1. CoHfRuSc in P4mm, tetragonal: DFT (PBEsol) calculated E_gap 0.00 eV
2. half-Heusler GePtTi, Pd_Ti, site fraction 1/8: hybrid DFT (HSE06) calculated largest spacing between adjacent energy levels near the Fermi level 0.711 eV, calculated ε(lowest unoccupied) − ε(highest occupied) 0.056 eV
3. tetragonal SiS2 in I-42d, Zn substituting for Si, 1 in 8: SevenNet-0 (machine-learned potential) (remark: doubtful: it relaxed to a cell whose proportions differ from the given one's by over 8%) substitution energy E_sub 1.50 eV
4. AlAs4In5Sb2 in P1, triclinic, neutral As_In (site 1 of 5), 24-atom cell, chemical potentials of the pure elements: MS0 (remark: doubtful: it includes the strain energy of another functional's geometry) formation energy E_f 1.64 eV
5. cryolite-type F6Na3Sc, Se_F (site 1 of 3), site fraction 1/24: mBEEF (remark: doubtful: it includes the strain energy of another functional's geometry) substitution energy E_sub 6.42 eV
6. Co2PtV in P4/mmm, tetragonal, neutral Va_V, 32-site supercell: r2SCAN+rVV10 (remark: doubtful) N(E) within ~0.4 eV of EF 0.686 states/eV per atom, spin polarisation in the vicinity of the Fermi level -78.21 %, net magnetic moment of the simulation cell (spin only) 12 μ_B, largest single-site spin moment (m_max) 1.611 μ_B
7. orthorhombic CKNS, (010) slab, 13.1-Å-thick slab: PET-OMat-S (machine-learned potential) specific surface energy 0.14 J m-2
8. CoGaMnRh in F-43m, cubic, (110) slab, 4.1-Å-thick slab: DFT (PBEsol) N(E) within ~0.2 eV of EF 1.051 states/eV per atom, spin polarisation in the vicinity of the Fermi level -14.04 %, largest single-site spin moment (m_max) 3.351 μ_B
9. Co4Ni3Pt3 in Cmmm, orthorhombic: DFT (PBEsol) (remark: doubtful: it relaxed to a cell whose proportions differ from the given one's by over 8%) N(E) within ~0.4 eV of EF 1.130 states/eV per atom, spin polarisation in the vicinity of the Fermi level -53.71 %, G_VRH 111.0 GPa, Hill Young's modulus EH 289.1 GPa, largest single-site spin moment (m_max) 1.802 μ_B, excess enthalpy over a mechanical mixture of I4/mmm Co2Pt3 and I4/mmm Co2Ni3 -23.35 meV per atom
10. Ge3Ni5 in P63/mcm, hexagonal, Sb_Ge, site fraction 1/12: r2SCAN+SOC (remark: doubtful: it includes the strain energy of another functional's geometry) substitution energy E_sub 1.00 eV
11. Ni2Ge in P-62m, Zn substituting for Ge (site 1 of 2), 1 in 9: PET-OMat-S (machine-learned potential) substitution energy E_sub 0.77 eV
12. In2Ga2N3As in Cm, neutral As-on-Ga antisite (site 1 of 2), 32-atom cell, from the pure elements: DFT (r2SCAN) formation energy E_f 3.14 eV
13. Al3Ga3InSb7 in P1, triclinic, neutral Vac_Al (site 3 of 3), 28-atom cell, chemical potentials of the pure elements: DFT (LDA) (remark: doubtful) formation energy E_f 2.29 eV
14. ordered In0.6Ga0.4As0.2Sb0.8 in Imm2, orthorhombic, (100) slab, 4.4-Å-thick slab: BEEF-vdW calculated smallest valence-to-conduction band gap at the same k-point 0.805 eV
15. F6MgMo in P-31c, trigonal, vanadium on the Mo site, site fraction 1/6: DFT (r2SCAN) (remark: doubtful: the run may have ended in a false, metastable or unconverged electronic or spin state) calculated largest spacing between adjacent energy levels near the Fermi level 0.602 eV, calculated ε(lowest unoccupied) − ε(highest occupied) 0.000 eV
16. Pb3S4Sn in Pm, monoclinic, Bi_Sn, site fraction 1/4: hybrid DFT (HSE06) calculated largest spacing between adjacent energy levels near the Fermi level 0.306 eV, calculated ε(lowest unoccupied) − ε(highest occupied) 0.000 eV
17. Ge3N4 in I41/amd, tetragonal, Ru_Ge (6-fold site), site fraction 1/12: RS-DDH calculated largest spacing between adjacent energy levels near the Fermi level 2.036 eV, calculated ε(lowest unoccupied) − ε(highest occupied) 2.036 eV, net magnetic moment of the simulation cell (spin only) 2 μ_B, largest single-site spin moment (m_max) 1.539 μ_B
18. S3Zr2 in P-31c, trigonal, neutral Xe_i, 40-atom simulation cell, S-rich chemical potentials: SevenNet-0 (machine-learned potential) formation energy E_f 5.33 eV
19. AsPdRu in F-43m, cubic, (110) slab, 10.1-Å-thick slab: hybrid DFT (HSE06) N(E) within ~0.2 eV of EF 0.419 states/eV per atom
20. LiRuSiTa in F-43m, cubic, neutral Si_Ru, 32-site supercell: PBEsol+DMFT largest paramagnetic-state d-shell local moment at long times 0.038 μ_B, instantaneous d-shell moment (maximum over sites) 1.462 μ_B
21. CuBiSF2 in Cmcm, (110) surface, 7.3 Å film: hybrid DFT (HSE06) calculated smallest valence-to-conduction band gap at the same k-point 3.601 eV
22. Rb2NbCl6 in Fm-3m, I substituting for Cl, 1 in 24: SevenNet-l3i5 (machine-learned potential) substitution energy E_sub 0.97 eV
23. GeIrTi in P63/mmc, hexagonal, Ta_Ti, site fraction 1/12: hybrid DFT (HSE06) N(E) within ~0.4 eV of EF 0.440 states/eV per atom
24. BeO in P63/m, hexagonal: PET-OMAD-S (machine-learned potential) average volume per atom 8.1 A^3/atom; vs lab value: BeO (P63mc): volume 6.90 Å³/atom (diffraction)